Simulation summary

| Compound | Space group | Case | Theory | Remark | Result | expt. |
|---|---|---|---|---|---|---|
| Sc6PtSe2 | #189 | fixed Sc6PtTe2 cell | HISS+SOC | - | computed E_gap 0.00 eV | - |
| CrCo | #62 | external pressure of 5 GPa | PBEsol | - | average DOS within approximately ±0.2 eV of the Fermi level 1.138 states/eV per atom | - |
| ZrSSe | #8 | - | HSE06+D3(BJ) | - | computed minimum vertical band gap 0.992 eV | - |
| Mn2FeSn | #123 | - | r²SCAN | - | magnetic moment 2.50 Bohr magnetons per atom | Mn2FeSn (alloy, P63/mmc): saturation moment per atom 1.045 μB (5 K, neutron powder diffraction) |
| Pd5PbSb | #123 | - | TM | - | reflectance R at λ = 589 nm 64.27 %; k (589 nm) 3.859; optical constant n at 193 nm 1.332; k (193 nm) 1.676 | - |
| KAlHfTiO6 | #216 | - | PBEsol | - | volume 12.4 Å³ per atom | - |
| Sr6TaO8 | #225 | -1% (001) biaxial strain | PBEsol | - | volume 16.9 Å³ per atom | - |
| LaScWO6 | P312 | - | GAM | - | computed E_gap 3.12 eV | - |
| TaNbN2 | #164 | biaxially strained by +1.5% in the (11-20) plane, cell otherwise fixed | MS-B86bl | doubtful | average electron speed at the Fermi level 4.467 10⁵ m/s | - |
| YGe3O6H3 | #160 | - | MACE-MPA-0 (machine-learned potential) | - | lowest optical-branch frequency at the BZ center (negative for an imaginary mode) -81.27 1/cm | - |
| Nb2CoAl4 | #8 | spin-restricted | HSE06 | doubtful: it includes the strain energy of another functional's geometry | total energy with respect to the ferromagnetically initialised solution 984.2 meV per Co atom | - |
| Ru2Pt4CoCu | #21 | - | MACE-MPA-0 (machine-learned potential) | - | arithmetic mean of the Voigt and Reuss shear moduli 105.3 GPa; Young's modulus (Voigt–Reuss–Hill average) 277.3 GPa; VRH Poisson's ratio 0.316; aggregate compressional wave velocity V_P 4.937 km s⁻¹; v_t (polycrystal) 2.558 km s⁻¹; elastic Debye temperature θ_D 351.6 K | - |
| CaIrO3 | #182 | - | HISS | - | volume 13.4 Å³ per atom | CaIrO3 (Cmcm): volume 11.34 Å³/atom (diffraction) |
| ScTiHf2Pd12 | #139 | -1.5% [100] uniaxial strain | SevenNet-0 (machine-learned potential) | - | strain energy E_s 1.505 meV atom⁻¹; axial stress under uniaxial loading (tensile positive) -2.083 GPa | - |
| InAlSe2 | #122 | - | LDA | - | electron effective mass 0.30 m₀ | - |
| Hg3ZnTe4 | #160 | - | PBEsol | - | volume 32.9 Å³ per atom | - |
| Nb6C5As | #162 | - | MS2 | - | average DOS within approximately ±0.4 eV of the Fermi level 0.467 states/eV per atom | - |
| HgBr2 | #36 | external pressure of 4.5 GPa | SevenNet-l3i5+D3(BJ) (machine-learned potential) | without LO-TO splitting | maximum zone-center phonon frequency (no LO-TO splitting) 170 1/cm | - |
| CrTiBr5 | #71 | - | r²SCAN+rVV10 | doubtful: it includes the strain energy of another functional's geometry | enthalpy of formation -1.23 eV atom⁻¹ | - |
| BaSrMg2In6 | C222 | -1.5% biaxial strain in the (001) plane | HSE06 | - | computed E_gap 0.00 eV | - |
| V2FeIr3 | #65 | - | PBEsol | - | incompressibility 284 GPa | - |
| Mg2C | #225 | +1% [111] uniaxial strain | M06-HF | - | computed E_gap 5.26 eV | - |
| SrPdSb3 | #107 | - | PET-OMat-S (machine-learned potential) | - | incompressibility 59 GPa | - |
| 1T-TiTe2 | #164 | -1% [11-20] uniaxial strain | HSE06+D3(BJ) | - | computed E_gap 0.00 eV | unstrained TiTe2 (P-3m1): band gap 0 eV (metallic, no gap) |
| YIrAgAl5 | #12 | +2% [010] uniaxial strain | M11-L | - | average DOS within approximately ±0.4 eV of the Fermi level 0.331 states/eV per atom | - |
| Cd2Zn2STe3 | #160 | fixed Mg2Zn2STe3 cell | PET-OMat-S (machine-learned potential) | - | arithmetic mean of the Voigt and Reuss shear moduli 15.88 GPa; Young's modulus (Voigt–Reuss–Hill average) 42.81 GPa; elastic constant C11 67.31 GPa; elastic constant C12 34.81 GPa; elastic constant C13 33.22 GPa; elastic constant C33 88.42 GPa | - |
| Fe13Ge3 | #221 | +0.75% (001) biaxial strain | PBEsol | - | volume 11.2 Å³ per atom | - |
| MgGa2SnN4 | Pmm2 | - | PBEsol | - | volume 12.1 Å³ per atom | - |
| La4LuZr3Bi2Sb2 | #5 | - | PBEsol | - | average DOS within approximately ±0.4 eV of the Fermi level 1.216 states/eV per atom | - |
| Cs2SnF6 | #225 | - | r²SCAN | - | volume 21.4 Å³ per atom | - |
| RuCoNi2 | #44 | +1.5% [001] uniaxial strain | r²SCAN | - | average DOS within approximately ±0.2 eV of the Fermi level 0.909 states/eV per atom; average electron speed at the Fermi level 2.967 10⁵ m/s; spin polarization around the Fermi energy -54.58 %; largest local magnetic moment (spin contribution) 1.889 Bohr magnetons | - |
| Mn2GeBr6 | #163 | - | rev-vdW-DF2 | - | largest local magnetic moment (spin contribution) 4.389 Bohr magnetons; E_rel (reference: P-31m ordering, 67% unlike pairs) -0.379 meV atom⁻¹ | - |